crystal & space group & case & theory & result & measured \\
\hline
Pd6Ge2Si & #174 & +1.5% equibiaxial strain in (0001) & DFT (r2SCAN) & unit cell dimension a 6.703 Å; c 3.443 Å; crystal density 10.06 g cm⁻³; mean distance to the closest neighbouring atom 2.489 Å; shortest Pd nearest-neighbour distance 2.436 Å; d_max from Pd to its first coordination shell 2.983 Å & - \\
SrPSe3 & #14 & -0.75% equibiaxial strain in (001) & DFT (PBE) & unit cell dimension a 7.069 Å; b-axis length 7.837 Å; c 12.04 Å; crystal density 4.278 g cm⁻³; mean distance to the closest neighbouring atom 2.407 Å; shortest Sr nearest-neighbour distance 3.192 Å & SrPSe3 (P21/c): a = 6.963 Å (single crystal, single-crystal X-ray diffraction, on the paper's own axes) \\